Simulation summary

| formula | space group | case | method | remark | result | experimental value |
|---|---|---|---|---|---|---|
| Ba2Sr2BiSb | Imm2, #44 | - | GGA-PBEsol | - | formation energy from the elements -0.83 eV atom⁻¹ | - |
| rutile GeO2 | P42/mnm, #136 | - | GGA-PBE | - | atomic volume 9.7 Å³ per atom | volume 9.22 Å³/atom (diffraction) |
| L12 PtNi3 | Pm-3m, #221 | - | GGA-PBEsol | - | K0 235 GPa | - |
| C40 TaSi2 | P6422 | (0001) surface, 11.0 Å film | GGA-PBE | - | electron work function 4.20 eV | TaSi2 (P6222): work function 4.71 eV (298 K) |
| Sc2PBr3 | P4/mmm, #123 | P_Br[0] (2-fold site), relative to the pure elements, supercell of 24 atoms | LDA | - | formation energy E_f 3.52 eV | - |
| CdAs2O6 | P-31m | (11-20) surface, 7.3 Å film | GGA-PBEsol | - | mean nearest-neighbor separation 1.844 Å; height difference between the highest and lowest nuclei in the film 6.846 Å; shortest interatomic distance d_min 1.690 Å | - |
| h-TiAl2 | - | (010) face, film 18.2 angstroms in thickness | revPBE | - | calculated band gap 0.00 eV | - |
| SnSSe | P3m1 | - | PBE+D3(BJ) | - | unit-cell edge length a 3.758 Å; lattice constant c 29.40 Å | - |
| Ge2SiN4 | P21/m, #11 | (010) face, film 7.6 angstroms in thickness | GGA-PBEsol | - | ionization potential (IP) 5.78 eV | - |
| SnSiGe2 | P-4m2, #115 | Ga_Sn, 1 of 8 replaced | LDA | doubtful | ΔE_sub -0.24 eV | - |
| Ta2WMoAl12 | Pmmm, #47 | V_Al[0] (site 6 of 6), relative to the pure elements, supercell of 32 atoms | GGA-PBEsol | - | formation energy E_f 1.28 eV | - |
| Si8GeC5Sn2 | P3m1, #156 | - | MACE-MPA-0 (machine-learned potential) | - | atomic volume 14.8 Å³ per atom | - |
| GaP | - | - | HSE06@PBE | - | calculated band gap 2.25 eV | band gap 2.2 eV |
| double perovskite Ca2MgWO6 | - | - | r²SCAN | - | atomic volume 11.6 Å³ per atom | volume 11.60 Å³/atom (293 K, diffraction) |
| In2SeS | - | Sb substituting for Se in a sheet, 1 in 8 | GGA-PBEsol | - | ΔE_sub 2.19 eV | - |
| CaTi2O4 | Cmcm, #63 | - | revPBE | - | atomic volume 11.2 Å³ per atom | volume 10.87 Å³/atom (diffraction) |